DFT results

Compound & Space group & System & Theory & Remark & Average volume per atom [Å³/atom] & lab value \\
\hline
Tl2SeCl4Br2 & I4/mmm & +3% biaxial strain in the (001) plane & PET-OMat-S (machine-learned potential) & - & 31.4 & - \\
ZnSnSe & P3m1 & - & PET-MAD-S 1.6 (machine-learned potential) & - & 22.4 & - \\
Mg3MnO4 & Cmmm & - & HSE06 hybrid DFT & - & 9.7 & - \\
KSnH & P2_1/m, No. 11 & - & GGA-PBEsol & - & 26.5 & - \\
high quartz (SiO2) & - & - & r2SCAN meta-GGA & - & 13.6 & volume 13.23 Å³/atom (diffraction) \\
BaCaMg4Sb4 & Cmmm, No. 65 & - & GGA-PBEsol & - & 28.6 & - \\
C4F12O5Sb2 & C2/c & - & vdW-DF3-opt1 & - & 13.7 & volume 14.76 Å³/atom (diffraction) \\
Zr2FeNi9 & P4/mmm, No. 123 & - & r2SCAN meta-GGA & - & 12.2 & - \\
CaLa2MnO6 & R-3, No. 148 & - & optPBE-vdW & - & 13.4 & - \\
ZrPdSi & Pnma, No. 62 & biaxially strained by +4.5% in the (001) plane & r2SCAN meta-GGA & - & 17.4 & - \\
V2Cr2C3 & C2/m, No. 12 & biaxially strained by +1.5% in the (001) plane & MACE-MPA-0 (machine-learned potential) & - & 9.7 & - \\
VRuIrSi3 & Pmm2 & - & r2SCAN+rVV10 & - & 15.2 & - \\
Ga3Al2P4As & R3m, No. 160 & biaxially strained by +1% in the (0001) plane & PET-OMat-S+D3(BJ) (machine-learned potential) & - & 21.0 & - \\
Cd3SSe2 & P3m1 & +3.6% uniaxial strain along [0001] & r2SCAN meta-GGA & - & 28.1 & - \\
CuSnZn2O4 & Imm2, No. 44 & - & rev-vdW-DF2 & - & 15.8 & - \\
BeCd3SeTe3 & Cm, No. 8 & - & PET-OMAD-S+D3(BJ) (machine-learned potential) & - & 28.2 & - \\
CaGa4O7 & C2/c, No. 15 & - & GGA-PBEsol & - & 13.6 & volume 13.36 Å³/atom (diffraction) \\
CuInSe2 & R-3m & -1.5% biaxial strain in the (0001) plane & GGA-PBEsol & - & 19.3 & unstrained CuInSe2 (I-42d): volume 24.24 Å³/atom (diffraction) \\
Ni5S & C2/m, No. 12 & - & GGA-PBEsol & - & 10.5 & - \\
AlGa4NP4 & R3m, No. 160 & biaxially strained by -3% in the (0001) plane & GGA-PBEsol & - & 17.3 & - \\
PdPtSi2 & P4mm, No. 99 & +1% axial strain in the [100] direction & r2SCAN meta-GGA & - & 14.4 & - \\
Ta8Co3NiAl12 & R-3m, No. 166 & under an applied pressure of 5 GPa & GGA-PBEsol & - & 14.1 & - \\
V5CrAs4 & P4/m, No. 83 & - & GGA-PBE & - & 14.8 & - \\
V8CrMo3 & C2/m, No. 12 & biaxially strained by +1.5% in the (100) plane & HSE06 hybrid DFT & - & 13.6 & - \\
Ba2BiAsO2Te3 & Cm, No. 8 & - & r2SCAN meta-GGA & - & 29.5 & - \\
Mg3Zn3S4Te2 & P3m1, No. 156 & - & LC-ωPBE & - & 23.4 & - \\
Y4GaInN6 & C2/m, No. 12 & - & r2SCAN meta-GGA & - & 13.6 & - \\
Cr2Ru3Sn & P4/mmm, No. 123 & - & WC & doubtful & 13.9 & - \\
SrB6 & Pm-3m, No. 221 & - & GGA-PBEsol & - & 10.4 & - \\
ordered Ta0.5Nb0.5N & P-3m1, No. 164 & biaxially strained by -0.75% in the (11-20) plane & MS-B86bl & - & 10.7 & - \\
In4Ga3P3As4 & R3m, No. 160 & under an applied pressure of 6 GPa & HSE06 hybrid DFT & - & 23.1 & - \\
ordered PuAs0.75P0.25 & Pm-3m, No. 221 & biaxially strained by +1% in the (001) plane & GGA-PBEsol & - & 23.8 & - \\